cubic TiRuTe (F4̄3m, no. 216) | PBE | bulk modulus: 146 GPa
tetragonal BaSrIrO₄ (I4mm, no. 107) | PET-OMAD-S (machine-learned potential) | mean atomic volume: 14.3 Å^3/atom
orthorhombic SrPbZr₂O₆ (Pmm2, no. 25), under 2.5 GPa | PBE | mean atomic volume: 14.5 Å^3/atom
orthorhombic InB₂Sb₃ (Imm2, no. 44) | PET-MAD-S 1.6 (machine-learned potential) | softest optical mode frequency at q = 0 (negative if unstable): 64.57 cm⁻¹
epsilon-bismuth trioxide, -1% (100) biaxial strain | HSE06@PBE | calculated smallest direct gap: 3.270 eV [experimental value: unstrained Bi2O3 (β, tetragonal, P-421c): band gap = 2.58 eV]
orthorhombic Au₃Ag₃Sb₂ (Pmm2, no. 25) | PET-MAD-S 1.6 (machine-learned potential) (remark: doubtful: it relaxed to a cell whose proportions differ from the given one's by over 8%) | softest optical mode frequency at q = 0 (negative if unstable): -62.21 cm⁻¹
orthorhombic Cd₂MoC₂ (Imm2, no. 44) | MACE-MPA-0 (machine-learned potential) | heat of formation: 0.90 eV/atom
NiAs-type magnesium telluride (P6₃/mmc, no. 194), +2% (101̄0) biaxial strain | revPBE (remark: without LO-TO splitting) | highest-frequency Γ mode without LO–TO splitting: 283 cm⁻¹
rhombohedral calcium tin oxide (R3m, no. 160), under 16 GPa | CHGNet 0.3.0 (machine-learned potential) | mean atomic volume: 12.4 Å^3/atom [experimental value: CaSnO3 (Pm-3m) at ambient pressure: volume = 10.97 Å³/atom (diffraction)]
cubic caesium arsenide (Fm3̄m, no. 225), under 2 GPa | LDA (remark: doubtful) | static relative permittivity: 20.1
trigonal Hg₃SeTe₂ (P3m1, no. 156) | MACE-MPA-0 (machine-learned potential) | Voigt–Reuss–Hill shear modulus: 14.10 GPa | VRH-averaged elastic modulus E: 37.61 GPa | elastic modulus C11: 61.37 GPa | elastic modulus C12: 28.42 GPa | elastic modulus C13: 23.33 GPa | elastic modulus C33: 66.00 GPa
LuGa3 (Pm-3m) | BLYP | elastic modulus C44: 19.27 GPa | Poisson's ratio (Voigt–Reuss–Hill average): 0.321 | polycrystalline longitudinal sound velocity: 3.178 km s⁻¹ | shear sound speed (polycrystalline): 1.633 km s⁻¹ | Debye temperature from elastic constants: 199.8 K [experimental value: Debye temperature = 187 K (single crystal, Grüneisen-Bloch fit to resistivity)]